First-principles data

HSEsol run on Ni2PtCo5 in I4/mmm, No. 139 finished: net moment = 1.49 μB per atom
HSE06 run on antiperovskite InCo3N finished: net moment = 0.63 μB per atom
PBEsol+SOC run on GaCo2Sr2Ge in P4mm, No. 99, on the lattice of Sr2Ir2GaGe finished: net moment = 0.11 μB per atom
vdW-DF-cx run on PbMn3 in Fm-3m, No. 225 (remark: not the ground state) finished: net moment = 2.68 μB per atom
WC run on Ni5Ag3 in Cmmm finished: net moment = 0.28 μB per atom
LDA run on Al3Co4Ge in P4/mmm, No. 123 finished: net moment = 0.11 μB per atom
PBEsol+SOC run on CoMn2Ge in F-43m, No. 216, +1.5% uniaxial strain along [001] (remark: doubtful) finished: net moment = 0.74 μB per atom [expt.: unstrained CoMn2Ge (F-43m): saturation moment per atom = 0.7475 μB (polycrystal, 5 K, SQUID)]
LDA run on Cu2PdFe in P4mm, No. 99, -2% uniaxial strain along [100] finished: net moment = 0.73 μB per atom
HSE06 run on Cu4ScLuO8 in I-4, No. 82 finished: net moment = 0.14 μB per atom
PBEsol run on NiCo3RhNb in R3m, No. 160 finished: net moment = 0.75 μB per atom
r²SCAN+rVV10 run on CuPd2Fe in P4/mmm, No. 123 finished: net moment = 0.94 μB per atom
LDA run on Ga4Cu2Fe in I4/mmm, No. 139, on the lattice of FeCu2Al4 finished: net moment = 0.10 μB per atom
LDA run on VGeO4 in I-4, No. 82, -2% uniaxial strain along [001] finished: net moment = 0.17 μB per atom
WC run on Fe2Pd3Ni in C2/m finished: net moment = 1.28 μB per atom
PBEsol+SOC run on In2Co6CN in Fm-3m, No. 225 finished: net moment = 0.45 μB per atom
HSE06 run on Dy2AsO2 in I4/mmm finished: net moment = 1.99 μB per atom
r²SCAN+SOC run on CoMg in P4/mmm, No. 123 finished: net moment = 0.63 μB per atom
PBEsol run on VAlNaO4 in I-4, No. 82 finished: net moment = 0.14 μB per atom
HSE03 run on LaMn2Ge2N in Cmmm, +2% biaxial strain in the (001) plane, other dimensions held finished: net moment = 0.00 μB per atom
PBEsol run on MoV2TiO6 in R3, No. 146, +1.2% biaxial strain in the (11-20) plane finished: net moment = 0.21 μB per atom
TASK run on Cu3AgCo in R3m, No. 160 finished: net moment = 0.37 μB per atom
AM05+SOC run on ZrVSe3Te in P3m1 finished: net moment = 0.18 μB per atom
TASK run on BaCrNiAs2 in I-4m2, +3.6% biaxial strain in the (100) plane (remark: doubtful) finished: net moment = 0.40 μB per atom
vdW-DF run on SnMnCu2SSe3 in Cm, No. 8 finished: net moment = 0.61 μB per atom
HSE06 run on CoPt3 in C2/m, +3.6% biaxial strain in the (001) plane, other dimensions held finished: net moment = 0.87 μB per atom [expt.: unstrained Co0.25Pt0.75 (Pm-3m): saturation moment per atom = 0.61 μB]
WC run on NiCuH3 in Pm-3m, No. 221, on the lattice of LiNiH3 finished: net moment = 0.00 μB per atom
PBEsol run on HgMnSe2 in R3m (remark: not the ground state) finished: net moment = 1.25 μB per atom
WC run on L21 AlCo2Mn, +1.6% biaxial strain in the (001) plane, other dimensions held finished: net moment = 1.01 μB per atom [expt.: unstrained AlCo2Mn (L2_1 Heusler, Fm-3m): saturation moment per atom = 1.01 μB]
AM05 run on VAu4 in I4/m (remark: not the ground state) finished: net moment = 0.38 μB per atom [expt.: saturation moment per atom = 0.184 μB (Ni4Mo type)]
PBEsol run on MgCeSn in I4/mmm, +2% biaxial strain in the (100) plane finished: net moment = 0.31 μB per atom
MS-B86bl run on CsLiMnTe2 in I-4m2, -1.6% biaxial strain in the (001) plane (remark: not the ground state) finished: net moment = 1.00 μB per atom
WC run on AuTiZr2N in P4/mmm, No. 123, on the lattice of Zr2VAuN finished: net moment = 0.12 μB per atom